high-temperature gamma-Na2Si2O5: theory against experiment

### Lattice constant a
| source | value | notes |
|---|---|---|
| measured | 11.869 Å | diffraction |
| DFT-PBEsol | 12.32 Å | calculated |

### Volume
| source | value | notes |
|---|---|---|
| measured | 14.04 Å³/atom | diffraction |
| MACE-MPA-0 (machine-learned potential) | 15.1 Å³/atom | calculated |
| DFT-PBEsol | 14.79 Å³/atom | calculated |

### Lattice constant c
| source | value | notes |
|---|---|---|
| measured | 7.176 Å | diffraction |
| DFT-PBEsol | 7.014 Å | calculated |